Simulation summary

RPBE run on iridarsenite (IrAs2) (P21/c, No. 14) finished: calculated E_g = 0.8 eV; vs lab value: optical gap = 1.0 eV (arsenopyrite type, powder, 298 K, approximate value, diffuse reflectance)
DFT-PBE run on Sr2CuO2Cl2 (I4/mmm, No. 139) finished: ΔE_f = -2.1 eV/atom
PBE0 run on tetragonal zircon BiVO4 (I41/amd, No. 141) finished: lattice constant a = 7.310 Å, lattice parameter c = 6.410 Å; vs lab value: a = 7.3, c = 6.457 Å (zircon)
HSE06+D3 run on Th3P4-type La3S4 finished: orientation-averaged shear modulus G = 37.3 GPa, isotropic Young's modulus = 98.7 GPa, isotropic Poisson's ratio = 0.323, C11 = 141 GPa, C12 = 68.8 GPa, C13 = 68.8 GPa
DFT-HSE06 run on matlockite-type PbBrF finished: calculated lowest direct bandgap = 3.59 eV
BLYP run on hexagonal LuMnO3 (P63cm, No. 185) finished: lattice constant a = 6.117 Å, lattice parameter c = 11.559 Å; vs lab value: a = 6.042, c = 11.37 Å (hexagonal)
rVV10 run on CdSb (Pbca) finished: orientation-averaged shear modulus G = 16.6 GPa, isotropic Young's modulus = 43.8 GPa, isotropic Poisson's ratio = 0.316, C11 = 55.5 GPa, C12 = 30.8 GPa, C13 = 26.8 GPa
revPBE run on NaAsS2 (P21/c, No. 14) (remark: it relaxed far from the starting structure) finished: ΔE_f = -0.6 eV/atom
r²SCAN+D3 run on huanzalaite (MgWO4) finished: highest phonon frequency as q → 0 including the nonanalytic term = 929 cm⁻¹
r²SCAN+D3 run on calcite-type FeBO3 (R-3c) (remark: D3 may have made this false) finished: lattice constant a = 4.660 Å, lattice parameter c = 14.585 Å; vs lab value: a = 4.626, c = 14.493 Å (diffraction)
DFT-PBE run on Pt2Al3 (P-3m1) finished: ΔE_f = -1.0 eV/atom; vs lab value: formation enthalpy = -475 kJ/mol (quoted from the de Boer and Pretorius compilations)
vdW-DF3-opt2 run on half-Heusler HoNiSb finished: lattice constant a = 6.279 Å; vs lab value: a = 6.262 Å (powder)
r²SCAN+rVV10 run on Ba3V4O13 (C2/c, No. 15) finished: average volume per atom = 16 Å^3/atom; vs lab value: volume = 16.68 Å³/atom (diffraction)
r²SCAN0 run on hcp Co finished: spin moment per Co atom = 2.37 μ_B; vs lab value: ordered moment = 1.71 μB (powder, for Co)
r²SCANh run on spinel MnCr2S4 (Fd-3m, No. 227) finished: average volume per atom = 19 Å^3/atom; vs lab value: volume = 18.45 Å³/atom (diffraction)
r²SCANh run on chalcopyrite AgAlS2 (I-42d, No. 122) finished: calculated lowest direct bandgap = 3.21 eV; vs lab value: band gap = 3.13 eV (chalcopyrite)
SCAN run on TlHgCl3 (Pnma, No. 62) finished: ΔE_f = -0.9 eV/atom
r²SCAN+D3 run on Na2SO3 (P-3) finished: lattice constant a = 5.420 Å, lattice parameter c = 5.974 Å; vs lab value: a = 5.441, c = 6.133 Å
r²SCAN+D4 run on Mn3Si (Fm-3m, No. 225) finished: average volume per atom = 11 Å^3/atom; vs lab value: volume = 11.67 Å³/atom (diffraction)
rev-vdW-DF2 run on Zn2MoO4(TeO3) (P21, No. 4) finished: calculated E_g = 3.3 eV
DD-RSH-CAM with spin-orbit coupling run on chalcopyrite CuGaTe2, based on the r²SCAN-rVV10 crystal structure finished: calculated lowest direct bandgap = 1.47 eV; vs lab value: band gap = 1.24 eV (300 K, p-type)
vdW-DF3-opt2 run on Ag5IO6 (R-3c) finished: average volume per atom = 14 Å^3/atom; vs lab value: volume = 13.63 Å³/atom (diffraction)
AM05 run on orthorhombic CrAs finished: C33 = 240 GPa, C44 = 78.4 GPa, C66 = 159 GPa
r²SCAN0 run on KNb3O8 (Cmcm, No. 63) finished: ΔE_f = -2.9 eV/atom
DFT-PBE run on Ce3Al (P63/mmc) finished: spin moment per Ce atom = 0.38 μ_B
LAK run on AlVTe2O8 (P21/c, No. 14) finished: ΔE_f = -2.0 eV/atom
r²SCANh run on β-CdTeO3 (Pnma) finished: calculated lowest direct bandgap = 3.88 eV
DFT (LDA) run on GaSb finished: bulk modulus = 56 GPa; vs lab value: bulk modulus = 57.92 GPa
HSE06+D3 run on HfGeO4 (I41/a, No. 88) finished: calculated E_g = 6.3 eV
r²SCAN+D3 run on cubic perovskite BaZrO3 finished: ε_∞ = 4.48; vs lab value: electronic permittivity = 4
BEEF-vdW run on half-Heusler ZrCoSb finished: bulk modulus = 132 GPa; vs lab value: bulk modulus = 135 GPa
SCAN run on Mn3O4 (I41/amd, No. 141) (remark: in its own antiferromagnetic order) finished: net magnetic moment μ = 0.0 Bohr magnetons per atom; vs lab value: net moment = 0.264 μB/atom (the net moment of a spiral magnetic structure, on a single crystal)